Computed values

## Cr2AlC MAX phase
DFT-r2SCAN results
log moment slope with log volume: 2.01
hydrostatic bulk modulus: 164 GPa
experimental value: bulk modulus = 138 GPa (polycrystal, ultrasonic speeds of sound)